Measurements on GaTe (C2/m) find a band gap of 1.66 eV (layered, 300 K). At the DD-r2SCANH with spin-orbit coupling level, monoclinic GaTe (C2/m, monoclinic) (lattice parameters and atomic positions from r2SCAN+rVV10) shows a theoretical bandgap of 1.79 eV.
In the lab, TaAl3 (I4/mmm) shows a = 3.84, c = 8.56 Å (DO22). According to r2SCAN, D022 TaAl3 has an a-axis length of 3.836 angstrom and a lattice parameter c of 8.505 angstrom.
At the G0W0@r2SCAN, plus r2SCAN's shift by spin-orbit coupling level, K2Hg3Sn2S8 (Aea2) (on the r2SCAN+rVV10 structure) shows a theoretical smallest valence-to-conduction band separation at the same k-point of 3.22 eV.
When Ti5Si3 (P63/mcm) is measured, the C33 is 268 GPa (hexagonal Ti5Si3, 298 K), the C44 is 93 GPa (hexagonal Ti5Si3, 298 K) and the C66 is 89.3 GPa (single crystal, rectangular parallelepiped resonance). According to MS2, D88 Ti5Si3 has an elastic modulus C33 of 298 GPa, an elastic modulus C44 of 102 GPa and an elastic modulus C66 of 94.8 GPa.
At the PBE0 level, rhombohedral Bi2MnTe4 (R-3m, rhombohedral) shows an elastic modulus C33 of 12.4 GPa, an elastic modulus C44 of 6.9 GPa and an elastic modulus C66 of 21.7 GPa.
Measurements on CoSi (P213) find a formation enthalpy of -100.4 kJ/mol (298 K). At the MACE-MPA-0 (a learned potential that was trained on PBE), at its own relaxed structure and not DFT's level, epsilon-CoSi shows a formation enthalpy of -0.61 eV/atom.
As measured, TlCl (Pm-3m) has a cohesive energy of 2.548 eV per atom (298 K). According to RPA, CsCl-type TlCl (lattice parameters and atomic positions from r2SCAN+rVV10) has an energy of cohesion of 2.85 eV/atom.
At the r2SCAN0 level, monoclinic LaVI5O16 (P2_1/c, monoclinic) shows a formation enthalpy of -0.99 eV/atom.
In experiments on BiCu3S3 (P212121), the optical gap is 1.45 eV (approximate value). At the B3LYP level, BiCu3S3 (P212121) shows a theoretical bandgap of 2.25 eV.
As measured, Cs2HgSe2 (Pbam) has an optical gap of 2.9 eV (powder, diffuse reflectance onset). At the evGW0 level, orthorhombic Cs2HgSe2 (Pbam, orthorhombic) (lattice parameters and atomic positions from r2SCAN+rVV10) shows a theoretical bandgap of 3.99 eV.
Experimentally, Cu3Sn (phase not stated) has a formation enthalpy of -30.1 kJ/mol. At the PET-OMATPES (a learned potential that was trained on r2SCAN), at its own relaxed structure and not DFT's level, epsilon-Cu3Sn (Cmcm, orthorhombic) shows a formation enthalpy of 0.03 eV/atom.
Experiment gives SiAs2 (Pbam) a formation enthalpy of -11.1 kJ/mol (298 K, direct synthesis drop calorimetry). According to r2SCAN+D3, cubic SiAs2 has a formation enthalpy of -0.01 eV/atom.